Simulation summary

| Crystal | Symmetry | System | Functional | Remark | Result | expt. |
|---|---|---|---|---|---|---|
| Sc2TaNbO8 | Pnc2 | - | DFT-HSE06 | - | calculated min. direct gap 4.620 eV | - |
| Ta2PdS6 | C2/m | -0.75% biaxial strain in the (001) plane | HSE06+D3(BJ) | doubtful | calculated min. direct gap 0.554 eV | - |
| Pb2Cd2ZnSe5 | Cm | - | DFT-HSE06 | - | calculated min. direct gap 2.055 eV | - |
| Ga7AlTe2Se6 | P3m1 | -2% uniaxial strain along [1-100] | HSE06+D3(BJ) | - | calculated min. direct gap 1.690 eV | - |
| BiSbSe2Te | P3m1 | - | HSE12 | - | calculated min. direct gap 0.961 eV | BiSbSe2Te (tetradymite solid solution, R-3m): band gap 0.3 eV (77 K, scanning tunneling spectroscopy) |
| CdZrSi2O7 | C2 | -4.5% uniaxial strain along [100] | BEEF-vdW | - | calculated min. direct gap 4.052 eV | - |
| Cs2Rb2KCuSb2 | R-3m | -1% biaxial strain in the (10-10) plane | GW (G0W0@r²SCAN) | - | calculated min. direct gap 1.765 eV | - |
| Al4SnGeTe2 | I-4 | -1.2% uniaxial strain along [110] | DFT-HSE06 | - | calculated min. direct gap 1.470 eV; hole effective mass (harmonic mean over directions) 0.223 mₑ; E(ε) − E(0) 1.021 meV atom⁻¹; applied uniaxial stress (σ > 0 for tension) -0.970 GPa | - |
| C6H8I4Hg2N2 | P-1 | - | SCAN+rVV10 | - | calculated min. direct gap 2.465 eV | - |
| Sc2Se3 | Pnma | - | DFT-HSE06 | - | calculated min. direct gap 0.944 eV; median photon energy hν for optical transitions 4.357 eV | Sc2Se3 (Fddd): band gap 2.13 eV |
| Be2Mg3Se2Te3 | R3m | -1% biaxial strain in the (0001) plane | SCAN+rVV10 | - | calculated min. direct gap 1.827 eV | - |
| Rb2TeBr2Cl2I2 | C2/m | -4.5% uniaxial strain along [010] | DFT-HSE06 | - | calculated min. direct gap 2.762 eV; hole effective mass (harmonic mean over directions) 1.477 mₑ; E(ε) − E(0) 2.198 meV atom⁻¹; applied uniaxial stress (σ > 0 for tension) -0.352 GPa | - |